{"compound": "tetragonal Cu₂Bi₂O₂SSe", "space_group": "P4mm, tetragonal", "method": "WC", "calculated smallest direct gap [eV]": 0.474, "expt.": "BiCuOS0.5Se0.5 (alloy, P4/nmm): band gap 0.89 eV (infrared diffuse reflectance)"}
{"compound": "β-indium(II) selenide", "system": "+3.38% shear strain between [11-20] and [1-100]", "method": "B3LYP", "calculated smallest direct gap [eV]": 1.523, "expt.": "unstrained InSe (P63/mmc): band gap 1.34 eV (12 K, photoluminescence)"}
{"compound": "monoclinic YLuTi₂O₇", "space_group": "C2, monoclinic", "method": "BLYP", "calculated smallest direct gap [eV]": 3.878}
{"compound": "CF2O3S2", "space_group": "P3121", "method": "DFT (LDA)", "calculated smallest direct gap [eV]": 2.715}
{"compound": "monoclinic Sc₆S₂Se₂Te₅", "space_group": "C2/m, monoclinic", "method": "M08-SO", "calculated smallest direct gap [eV]": 3.683}
{"compound": "tetragonal Na₂AlBSe₄", "space_group": "I4̄, tetragonal", "method": "PBE0", "calculated smallest direct gap [eV]": 4.351}
{"compound": "Cd6S5Te", "space_group": "R3", "system": "+1% uniaxial strain along [1-100]", "method": "r2SCANh", "calculated smallest direct gap [eV]": 1.911}
{"compound": "orthorhombic carbon disulphide", "space_group": "Cmce, orthorhombic", "system": "-2.4% biaxial strain in the (001) plane", "method": "CAM-B3LYP", "calculated smallest direct gap [eV]": 7.101, "50th-percentile optical transition energy [eV]": 8.447}
{"compound": "monoclinic elemental chlorine", "space_group": "C2/m, monoclinic", "method": "HSE06+D3", "calculated smallest direct gap [eV]": 4.025, "structural energy difference relative to the P21/c form [meV per atom]": 1.21}
{"compound": "trigonal B₅AlP₅As", "space_group": "P3m1, trigonal", "method": "SCAN", "remark": "doubtful: the gap is so narrow that the bands may be crossed or inverted", "calculated smallest direct gap [eV]": 1.518}
{"compound": "tetragonal Y₂OS₂", "space_group": "P4/nmm, tetragonal", "system": "on the lattice of Bi2OS2", "method": "rev-vdW-DF2", "calculated smallest direct gap [eV]": 0.198}
{"compound": "monoclinic HI₃", "space_group": "P2₁/m, monoclinic", "method": "HSE06+D3", "calculated smallest direct gap [eV]": 1.829}